DFT results

Zr2Ni2AlSb (I-42d, #122)
functional: DSH
theoretical band-gap energy: 0.27 eV

Li3VO4 (I-42m)
functional: DFT-HSE06
theoretical band-gap energy: 5.74 eV
experiment: Li3VO4 (Pmn21): optical gap = 3.87 eV (single crystal, UV-visible transmission edge)